Co (Fm-3m), C substituting for Co, 1 in 27 by DFT-PBE => substitution energy E_sub 2.1 eV
FeVS2Te2 (Cm), sheet, 2 layers by PBE+D3(BJ) (remark: doubtful) => workfunction 4.2 eV
Cu2InAlO4 (R-3m) by DFT-PBE => calculated lowest direct bandgap 1.444 eV
HfPt2Se6 (P-3m1, trigonal), V_{Pt}⁰, 36-atom cell by PBE+D3(BJ) => density of electronic states g(E) within roughly 0.4 eV on either side of the Fermi level 0.246 states/eV per atom
ordered Mg0.25Cd0.25Zn0.5O (P3m1, trigonal) by DFT (LDA) => elastic constant C13 104.5 GPa, elastic constant C33 215.8 GPa, elastic constant C44 21.85 GPa
scheelite-type lead molybdenum oxide, V_{Pb}⁰, 24-atom cell by DFT-PBEsol => calculated width of the largest electronic gap close to EF 1.804 eV, calculated energy separation between the highest filled and lowest empty states 0.493 eV
ordered Si0.5Ge0.2Sn0.3 (Cm, monoclinic) by DFT-PBEsol => cell length a 21.41 Å, lattice parameter b 4.078 Å, unit-cell parameter c 5.755 Å, ρ 4.400 g/cm3, average nearest-neighbour interatomic distance 2.449 Å, conventional-cell β 105.4 degrees
ordered Hf0.5Zr0.5SiO4 (I-4m2, tetragonal), V_{Si}⁰ (site 1 of 2), 36-atom cell, from the pure elements by DFT-PBEsol => ΔEf 15.3 eV
Nb (Im-3m), neutral Nb interstitial, 32-atom cell, from the pure elements by EAM (force field) => ΔEf 4.7 eV
Ni2MnIn (Fm-3m), (110) surface, 6.4 Å film by DFT-PBEsol (remark: doubtful: it includes the strain energy of another functional's geometry) => surface energy 1.9 J m⁻²
C15 TaCo2 by DFT-PBE => cell length a 6.725 Å; vs observed: a = 6.732 Å (MgCu2 type (C15))
WSeS (tungsten sulfide selenide) (P-3m1, trigonal), V_{W}⁰ (next to 6 S), 36-atom cell, from the pure elements by MS2 (remark: doubtful: it includes the strain energy of another functional's geometry) => ΔEf 5.9 eV
α-SnSe (Pnma), sheet, 3 layers by HSEsol => conduction band minimum below the vacuum level 3.6 eV; vs observed: SnSe (orthorhombic (GeS-type, Pnma)): electron affinity 4.03 eV ((100) face, photoemission plus optical absorption)
InSe, sheet by DFT-HSE06 => calculated band gap 2.5 eV
lithium niobite (LiNbO2), V_{O}⁰, 32-atom cell, from the pure elements by MACE-MPA-0 (machine-learned potential) => ΔEf 5.5 eV
CaBr2, neutral Br vacancy in a sheet, 36-atom cell, Br-rich by PBE+D3(BJ) (remark: doubtful: it includes the strain energy of another functional's geometry) => ΔEf 4.4 eV